Calculated properties

We ran DFT-r2SCAN on BaNi2Ge2 in No. 63 and found that its volume per atom is 20.5 Å3/atom. When Heusler Au2ZrIn in No. 225 is calculated with DFT-r2SCAN, the volume per atom is 19.4 Å3/atom. In experiments on Au2ZrIn (Fm-3m), the volume is 19.05 Å³/atom (diffraction). When C16H22La2O14P4 in No. 2 is calculated with r2SCAN+rVV10, the volume per atom is 10.1 Å3/atom. We ran DFT-r2SCAN on Ac2ZnPtO6 in No. 14 and found that its volume per atom is 13.1 Å3/atom. When CsW2O2F9 in No. 13 is calculated with DFT-r2SCAN, the volume per atom is 16.8 Å3/atom. When Ba8CuAu3 in No. 166 is calculated with r2SCAN+rVV10, the volume per atom is 47.6 Å3/atom. We ran DFT-r2SCAN on Ho3FeB7 in Cmcm and found that its volume per atom is 11.1 Å3/atom. When LaYNiIr in Amm2 is calculated with DFT-r2SCAN, the volume per atom is 22.1 Å3/atom.